Simulation summary

We ran a learned potential, Reuss's bound at 300 K, on a structure that the potential relaxed and DFT didn't on orthorhombic CaCo2O4 (space group Pmmn, no. 59) and found that its Reuss bulk modulus at 300 K by a learned potential is 158 GPa.
We ran HSE06+D3 on hexagonal Hg3AsSe4I (space group P63mc, no. 186) and found that its formation energy is -0.3 eV/atom.
When monoclinic KMoF4 (space group P21, no. 4) is calculated with HSE06 hybrid DFT, the computed least direct gap is 4.38 eV.
We ran r2SCAN meta-GGA on tetragonal CuAlSi2N4 (space group I-4, no. 82) and found that its volume is 10 Å³/atom.
When orthorhombic PtAu7In2 (space group Amm2, no. 38) is calculated with r2SCAN meta-GGA, the density is 16.75 g/cm³, the energy above competing phases is 40 meV/atom, the cohesive energy is 3.59 eV/atom and the states at Fermi level is 0.28 per eV per atom.
When cubic Ba2NiTaO6 (space group Fm-3m, no. 225) is calculated with r2SCAN+U (remark: the magnetic order is undecided), the largest atomic moment is 1.41 μB, the magnetisation is 0.09 T, the size of the spin polarisation at Fermi level is 100 % and the lead of parallel spins over the best other order is 3 meV per magnetic atom.
We ran PBEsol+U+V on alpha-iron(III) fluoride (element: Fe) and found that its mean U by linear response is 5.93 eV, its mean V to the ligands by linear response is 1.35 eV and its d share of the valence-band top by PBEsol+U+V is 15 %.
We ran an optimally tuned hybrid with spin-orbit coupling on rocksalt rubidium bromide (space group Fm-3m, no. 225) and found that its computed band gap is 7.7 eV. Experimentally, RbBr (Fm-3m) has a band gap of 7.7 eV (single crystal).
We ran r2SCAN meta-GGA on hexagonal SrGaSi (space group P-6m2, no. 187) and found that its magnetic moment is 0.0 μB/atom.
We ran r2SCAN+rVV10 on monoclinic K2CuPdCl6 (space group Pc, no. 7) and found that its density is 3.15 g/cm³ and its cohesive energy is 3.22 eV/atom.
We ran r2SCAN meta-GGA on hexagonal Hf6IrPbBi (space group P-6, no. 174) and found that its magnetic moment is 0.0 μB/atom.
We ran r2SCAN+rVV10 on Föppl-structure lithium peroxide and found that its magnetic moment is 0.0 μB/atom.
We ran r2SCAN meta-GGA on cubic HfFe4Co (space group F-43m, no. 216) and found that its volume is 13 Å³/atom.
We ran r2SCAN+rVV10 on antifluorite K2PtCl6 (space group Fm-3m) and found that its volume is 25 Å³/atom. Measurements on it find a volume of 25.18 Å³/atom (98 K, diffraction).
When triclinic MnReO4 (space group P-1, no. 2) is calculated with r2SCAN meta-GGA, the density is 7.58 g/cm³ and the cohesive energy is 5.53 eV/atom.
We ran r2SCAN+rVV10 on trigonal Cu2MgS2 (space group P-3m1, no. 164) and found that its density is 4.69 g/cm³, its energy above competing phases is 61 meV/atom and its cohesive energy is 4.00 eV/atom.
When cubic LiZrIrSn (space group F-43m, no. 216) is calculated with DFT (PBE), the volume is 17 Å³/atom.
When Y3NiSi3 (space group Imm2) is calculated with r2SCAN meta-GGA, the density is 4.77 g/cm³, the energy above competing phases is 52 meV/atom, the cohesive energy is 5.28 eV/atom and the states at Fermi level is 0.63 per eV per atom.
We ran DD-r2SCANH with spin-orbit coupling on trigonal KLu2AuO4 (space group P-3m1, no. 164) and found that its excess of the least direct gap over the band gap by DD-r2SCANH is 0.00 eV.
We ran r2SCAN+rVV10 on rhombohedral indium(I) chloride (space group R3m, no. 160) and found that its volume is 32 Å³/atom. Experimentally, InCl (P213) has a volume of 29.56 Å³/atom (diffraction).
We ran DFT (PBE) on Cs2Pd3Se4 (space group Fmmm) and found that its volume is 31 Å³/atom.
We ran r2SCAN meta-GGA on hexagonal ScRhP (space group P-62m, no. 189) and found that its density is 6.57 g/cm³, its energy above competing phases is 8 meV/atom and its states at Fermi level is 0.64 per eV per atom.
When spinel MgSc2Se4 (space group Fd-3m) is calculated with HSE06 hybrid DFT, the computed band gap is 2.0 eV. Measurements on it find an optical gap of 2.3 eV (a weak edge, below a stronger one near 2.8 eV, at 295 K, from a Tauc plot of absorption, on a powder).
When rhombohedral ordered KI0.5Br0.5 (space group R-3m, no. 166) is calculated with DFT (PBE), the volume is 42 Å³/atom.
When Lu2Ni2In (space group Cmmm) is calculated with r2SCAN meta-GGA, the computed band gap is 0.0 eV.
When orthorhombic CsMn2AsS (space group Cmcm, no. 63) is calculated with r2SCAN+rVV10, the formation energy is -1.0 eV/atom.
When hexagonal Be3BN3 (space group P63cm, no. 185) is calculated with DFT (PBE), the magnetic moment is 0.0 μB/atom.
We ran r2SCAN+rVV10 on orthorhombic CsMn4AsTe3 (space group Cmcm, no. 63) and found that its volume is 33 Å³/atom.
We ran r2SCAN meta-GGA on monoclinic Cu2HgS2 (space group P21/c, no. 14) and found that its shear modulus is 17 GPa and its Young's modulus is 48 GPa.
When orthorhombic nickel monosilicide (space group Pmmn, no. 59) is calculated with r2SCAN meta-GGA, the formation energy is -0.4 eV/atom. In experiments on NiSi (Pnma), the formation enthalpy is -20.6 kcal/mol (298 K).
When ZrWZn (space group P-4m2) is calculated with DFT (PBE), the magnetic moment is 0.0 μB/atom.
We ran HSE06 hybrid DFT on KY(SO4)2 (space group C2/m) and found that its computed band gap is 7.3 eV.